Computed values

Crystal  Symmetry  System  Functional  Remark  Top optical phonon [cm⁻¹]  experimental value
CoC2N2S2  -  sheet, uniaxially strained in-plane by +3%, normal to a shortest lattice vector  PBE  without LO-TO splitting  2093  -
CuInSe2  P-4m2  +2% biaxial strain in the (001) plane  WC  without LO-TO splitting  199  unstrained CuInSe2 (I-42d): highest zone-centre phonon 212 cm⁻¹ (unpolarised far-infrared reflectivity)
GaAl2PAs2  P3m1  +1.5% biaxial strain in the (0001) plane  PBE  without LO-TO splitting  416  -
ordered AlSe0.5S0.5  R3m, No. 160  -  PBE+D3  without LO-TO splitting  477  -
Mg2Cd2Se3Te  P3m1, No. 156  -  PBEsol  without LO-TO splitting  308  -
K2AuAlI6  P4/mmm, No. 123  -  SevenNet-0 (machine-learned potential)  without LO-TO splitting  280  -
BeO  F-43m  -1.6% biaxial strain in the (111) plane  PBE  without LO-TO splitting  736  unstrained BeO (bromellite, P63mc): highest zone-centre phonon 1097 cm⁻¹ (Raman)
hcp ruthenium  P63/mmc, No. 194  -  optB88-vdW  without LO-TO splitting  252  -
CoPd2Pt  P2/m  -  EAM (force field)  without LO-TO splitting  248  -
B2 ZrRu  Pm-3m, No. 221  at a pressure of 5 GPa  PET-OMAD-S (machine-learned potential)  without LO-TO splitting  193  -
zincblende mercury selenide  F-43m, No. 216  at a pressure of 2 GPa  Stillinger-Weber (force field)  without LO-TO splitting  224  HgSe (F-43m) at ambient pressure: highest zone-centre phonon 132 cm⁻¹ (far-infrared reflectivity)
Sc3Ga2AlN6  Cm  -  SevenNet-l3i5+D3(BJ) (machine-learned potential)  without LO-TO splitting  683  -
lithium gallium selenide  R3m, No. 160  -  PET-OMAD-S (machine-learned potential)  without LO-TO splitting  432  -
BaCaHf2O6  P4/mmm  -  SevenNet-0 (machine-learned potential)  without LO-TO splitting  786  -
Mo2Se3Te  P3m1  -3% biaxial strain in the (0001) plane, other dimensions held  PET-OMAD-S+D3(BJ) (machine-learned potential)  without LO-TO splitting  364  -
h-BN  P63/mmc  -  vdW-DF-cx  without LO-TO splitting  1386  highest zone-centre phonon 1366 cm⁻¹ (hexagonal, AA' stacking, Raman spectroscopy)
quartz (silica)  P3121, No. 152  -3% equibiaxial strain in (0001)  PBEsol  without LO-TO splitting  1133  unstrained SiO2 (P3221): highest zone-centre phonon 1157 cm⁻¹ (1.5 K, infrared reflectivity fit)
Ba3Sn2O7  I4/mmm  -  SevenNet-0 (machine-learned potential)  without LO-TO splitting  599  -
YbMg2Bi2  P-3m1  -1.2% biaxial strain in the (0001) plane  PBE  without LO-TO splitting  221  -
MgHgZnTe3  P3m1  -4.5% biaxial strain in the (0001) plane  PBE  without LO-TO splitting  272  -
YGaN2  I41/amd, No. 141  -  PET-OMat-S+D3(BJ) (machine-learned potential)  without LO-TO splitting  614  -
hexagonal diamond silicon  -  +4.5% (0001) biaxial strain, out-of-plane dimension fixed  PBEsol  without LO-TO splitting  475  unstrained Si (4-layer polytype, P63/mmc): highest zone-centre phonon 516 cm⁻¹ (powder, Raman at room temperature)
rocksalt ytterbium monoselenide  Fm-3m, No. 225  -  r2SCAN  without LO-TO splitting  148  -
RuCuAl  F-43m, No. 216  -  PET-MAD-S 1.6 (machine-learned potential)  without LO-TO splitting  287  -
CsCl-type RuSi  Pm-3m  -  PBEsol  without LO-TO splitting  238  -
niobium disulfide  -  sheet  PBE  without LO-TO splitting  377  -
SrLaAuSi3  Amm2, No. 38  -  PET-MAD-S 1.6 (machine-learned potential)  without LO-TO splitting  426  -
Sr2AlMnO5F  Pmmm, No. 47  -  MACE-MPA-0 (machine-learned potential)  not the ground state; without LO-TO splitting  546  -
AlB2N2P  P3m1, No. 156  -  MACE-MPA-0 (machine-learned potential)  without LO-TO splitting  995  -
Mg2Cu4S3Se3  P3m1, No. 156  -  PET-MAD-S 1.6 (machine-learned potential)  without LO-TO splitting  372  -
HfZrO4  I-4m2  +4.5% shear strain between [110] and [001]  PBEsol  without LO-TO splitting  628  -
LiCd2Al2  P4/nmm, No. 129  -  PET-OMAD-S (machine-learned potential)  without LO-TO splitting  326  -